SevenNet-l3i5 (machine-learned potential) gives VFeCoIn in F-43m (remark: not the ground state; without LO-TO splitting) a highest Γ-point phonon frequency of 228 cm^-1. vdW-DF2 predicts that Na3Sr3AsSb2 in P-62m (at 1.5 GPa) (remark: without LO-TO splitting) has a highest Γ-point phonon frequency of 197 cm^-1. BEEF-vdW gives MgBi2O6 in P42/mnm (remark: without LO-TO splitting) a highest Γ-point phonon frequency of 604 cm^-1. r²SCAN+D3(BJ) gives PtSSe in C2/m (+2.4% biaxial strain in the (100) plane) (remark: without LO-TO splitting) a highest Γ-point phonon frequency of 328 cm^-1. HSE06 gives CdSnCl6 in R-3 (remark: without LO-TO splitting) a highest Γ-point phonon frequency of 316 cm^-1. PET-OMat-S (machine-learned potential) gives CsNa2Sb in Fm-3m (remark: without LO-TO splitting) a highest Γ-point phonon frequency of 122 cm^-1. Experimentally, GaTe (monoclinic layered, C2/m) has a highest zone-centre phonon of 280 cm⁻¹ (300 K, Raman spectroscopy). optB88-vdW predicts that rocksalt gallium(II) telluride in Fm-3m (remark: without LO-TO splitting) has a highest Γ-point phonon frequency of 72 cm^-1. r2SCAN gives MoMnFeAl in P4mm (+3.6% biaxial strain in the (100) plane) (remark: without LO-TO splitting) a highest Γ-point phonon frequency of 341 cm^-1. SevenNet-0 (machine-learned potential) predicts that ScRh2Si2 in I4/mmm (remark: without LO-TO splitting) has a highest Γ-point phonon frequency of 480 cm^-1. HSE06 predicts that W3Ta2C5 in P-6m2 (remark: without LO-TO splitting) has a highest Γ-point phonon frequency of 745 cm^-1. PBEsol predicts that AgO (silver monoxide) in P42/mmc (remark: without LO-TO splitting) has a highest Γ-point phonon frequency of 474 cm^-1. PBEsol predicts that CdSnS2 in C2/m (+1.2% biaxial strain in the (001) plane) (remark: without LO-TO splitting) has a highest Γ-point phonon frequency of 240 cm^-1. PBEsol predicts that BaTa2O6 in P-31m (-3% biaxial strain in the (11-20) plane) (remark: without LO-TO splitting) has a highest Γ-point phonon frequency of 770 cm^-1. HSE12s gives BaLaN in P4/nmm (remark: doubtful: differences from other cells or methods may come from unequal k-meshes, smearings or other settings; without LO-TO splitting) a highest Γ-point phonon frequency of 390 cm^-1. PET-MAD-S 1.6 (machine-learned potential) gives KCaP in P4/nmm (remark: without LO-TO splitting) a highest Γ-point phonon frequency of 256 cm^-1. r2SCAN predicts that Mg2HgZn2O5 in R3m (at 12 GPa) (remark: without LO-TO splitting) has a highest Γ-point phonon frequency of 684 cm^-1. PBEsol predicts that WMoIrPt in Pmmm (remark: without LO-TO splitting) has a highest Γ-point phonon frequency of 190 cm^-1. PBEsol predicts that ordered Sc0.75In0.25N in Pmmm (-2.4% biaxial strain in the (010) plane) (remark: without LO-TO splitting) has a highest Γ-point phonon frequency of 650 cm^-1. In experiments on unstrained CuAlO2 (delafossite, R-3m), the highest zone-centre phonon is 767 cm⁻¹ (powder, Raman spectroscopy). r2SCAN gives 3R-copper(I) aluminate (+1.6% uniaxial strain along [11-20]) (remark: without LO-TO splitting) a highest Γ-point phonon frequency of 769 cm^-1. PET-OMat-S (machine-learned potential) predicts that HfTaPt4 in Pmmm (remark: without LO-TO splitting) has a highest Γ-point phonon frequency of 169 cm^-1. PBEsol predicts that BaLaZn2Ge2 in P-3m1 (remark: without LO-TO splitting) has a highest Γ-point phonon frequency of 226 cm^-1. r2SCAN predicts that Sn7C in P-43m (+1.5% shear strain between [001] and [110]) (remark: without LO-TO splitting) has a highest Γ-point phonon frequency of 432 cm^-1. PBEsol gives IrC in P63/mmc (remark: without LO-TO splitting) a highest Γ-point phonon frequency of 136 cm^-1. HSE06 predicts that Cd3Zn4Se7 in R3m (-2% biaxial strain in the (0001) plane) (remark: without LO-TO splitting) has a highest Γ-point phonon frequency of 245 cm^-1.